First-principles data

CuIrRhBa [R3m, no. 160]; DFT-r2SCAN; shear modulus of elasticity: 33.3 GPa; Young's modulus: 88.6 GPa; Poisson coefficient: 0.33; mass density: 9.08 g cm⁻³; bulk modulus −V(∂P/∂V): 80.6 GPa; universal elastic anisotropy index: 9.1
SnNiFeMn [F-43m, no. 216]; DFT-r2SCAN; N(E$_{F}$) with SOC: 0.44 per eV per atom
In$_{2}$Pb$_{2}$Si$_{2}$O$_{9}$ [Pna2$_{1}$, no. 33]; DFT-r2SCAN; n(Pb 6s) per atom summed over filled states: 1.8; occupied Pb 6s band center relative to the valence band maximum: -5.26 eV; n(Pb 6p) per atom summed over filled states: 0.9; occupied Pb 6p band center relative to the valence band maximum: -2.41 eV; n(In 5s) per atom summed over filled states: 0.5; occupied In 5s band center relative to the valence band maximum: -5.01 eV
InMgCs$_{2}$Sb$_{2}$ [Ibam, no. 72]; r2SCAN+rVV10; spectral reflectance R(λ) at 450 nm: 32 %; spectral reflectance R(λ) at 550 nm: 34 %; spectral reflectance R(λ) at 633 nm: 38 %; spectral reflectance R(λ) at 650 nm: 37 %
IrSc$_{6}$P$_{2}$ [P-62m, no. 189]; DFT-r2SCAN; spectral extent of optical hyperbolicity: 0.00 eV; ⟨ε$_{2}$^inter⟩ (800–2500 nm): 31
PtNa$_{2}$TeO$_{6}$ [P-31c, no. 163]; DFT-r2SCAN; electron eff. mass (ab plane): 1.9 mₑ; m$_{e}$* along c: 2.3 mₑ
NiCa$_{3}$Si$_{3}$ [C2/m, no. 12]; DFT-r2SCAN; volume-normalised absorption cross-section of a small spherical particle in water over 400–700 nm: 16 μm²/μm³; volume-normalised absorption cross-section of a small spherical particle in water over 700–1350 nm: 8.4 μm²/μm³
GaAu$_{2}$Y [P6$_{3}$/mmc, no. 194]; DFT-r2SCAN; interband contribution to ε$_{2}$ at 0.5 eV: 63; interband contribution to ε$_{2}$ at 0.75 eV: 55; interband contribution to ε$_{2}$ at 1 eV: 40; interband contribution to ε$_{2}$ at 1.25 eV: 22; interband contribution to ε$_{2}$ at 1.5 eV: 11; interband contribution to ε$_{2}$ at 2 eV: 9.7
orthorhombic BaSm2NiO5 [Immm, No. 71]; r2SCAN+U; bulk-to-shear modulus ratio: 2.01; longitudinal acoustic velocity: 5.57 km s⁻¹; transverse wave speed c$_{T}$: 3.05 km s⁻¹; average sound velocity: 3.40 km s⁻¹; T$_{D}$: 416 K; minimum lattice thermal conductivity: 1.1 W/m·K
Ni$_{3}$VSb$_{2}$P$_{6}$O$_{24}$ [R3, no. 146]; DFT-HSE06; calculated bandgap: 1.2 eV
Pt$_{2}$Ti [Immm, no. 71]; DFT-r2SCAN; single-crystal elastic constant C44: 123 GPa; single-crystal elastic constant C55: 63.2 GPa; single-crystal elastic constant C66: 128 GPa
C$_{12}$H$_{28}$N$_{4}$O$_{2}$P$_{2}$ [P-1, no. 2]; r2SCAN with spin–orbit coupling; spin splitting ΔE$_{VB}$: 0.00 meV; linear spin-splitting coefficient for holes: 0.00 eV Å; conduction band spin-splitting energy: 0.00 meV; conduction band spin splitting parameter α$_{c}$: 0.00 eV Å
IrTl$_{2}$K$_{2}$O$_{6}$ [C2/m, no. 12]; DFT-r2SCAN; net spin moment: 0.1 μB per atom
FeSe [P2/c, no. 13]; r2SCAN+rVV10; average volume per atom: 21 Å3/atom; vs observed: FeSe (P4/nmm): volume = 19.66 Å³/atom (295 K, diffraction)
SrRh6SiP3 [P-6m2]; DFT-r2SCAN; interband contribution to ε$_{2}$ at 3 eV: 15; interband contribution to ε$_{2}$ at 5 eV: 8.4
Zn$_{5}$Ni$_{4}$Y$_{2}$ [Fmmm, no. 69]; DFT-r2SCAN; partial DOS of Y 4d states at E$_{F}$ per eV and Y atom: 0.90; partial DOS of Ni 3d states at E$_{F}$ per eV and Ni atom: 0.42; partial DOS of Zn 3d states at E$_{F}$ per eV and Zn atom: 0.013